Computed values

1. willemite (zinc orthosilicate): r2SCAN bulk modulus B_0 138 GPa
2. HoBiAs2O8 (310) surface (space group I-4m2): r2SCAN surface energy 0.73 J/m²
3. VMnCuO4 (space group Cmcm): r2SCAN+U (remark: without LO-TO splitting) highest Γ-point phonon frequency 832 1/cm
4. SnTaS2 (space group P63/mmc): Meep, on r2SCAN extinction ratio of the wire grid at 248 nm 53.6 dB, TM transmittance of the wire-grid polarizer at 248 nm 42 %
5. zinc(II) sulfide (space group F-43m), temperature: 300, grain: 20: Boltzmann equation in PET-MAD, on a structure that the potential relaxed and DFT didn't mean phonon thermal conductivity κ_ph at 300 K from the Peierls-Boltzmann equation with a learned interatomic potential 45.56 W/(m·K), MLIP-BTE lattice thermal conductivity κ_L in the best-conducting direction at 300 K 45.56 W/(m·K), lattice thermal conductivity along the least conductive direction at 300 K (BTE, machine-learned potential) 45.56 W/(m·K), ratio of largest to smallest principal lattice thermal conductivity at 300 K from the phonon Boltzmann equation with a machine-learnt potential 1.00, κ_L,avg (300 K, isotopically pure, BTE, MLIP) 52.52 W/(m·K), average phonon broadening relative to mode frequency at 300 K from the BTE with a machine-learning force field 1.84 % [measured: thermal conductivity 27 W/(m K) (300 K)]
6. In6Ni4Ca (space group I-42m): r2SCAN net spin moment 0.00 μB per atom
7. ordered CaSiAs1.5P0.5 (210) surface (space group C2): r2SCAN (remark: perhaps lowered by a distortion) surface energy 0.66 J/m²
8. Nb2Ce5O12 (space group C2/m): r2SCAN (remark: without scattering by electrons or spins) phononic thermal conductivity κ_ph parallel to the crystallographic a axis at 300 K from the BTE at the r2SCAN level 5.69 W/(m·K), component of the lattice thermal conductivity tensor along b at 300 K (DFT-r2SCAN, BTE) 6.45 W/(m·K), lattice thermal conductivity κ_L in the c direction at 300 K from the phonon BTE with the r2SCAN functional 4.96 W/(m·K), r2SCAN-BTE orientationally averaged lattice thermal conductivity at 300 K in the isotopically pure limit 5.74 W/(m·K), r2SCAN-BTE phonon thermal conductivity at 300 K, maximised over all directions 6.45 W/(m·K)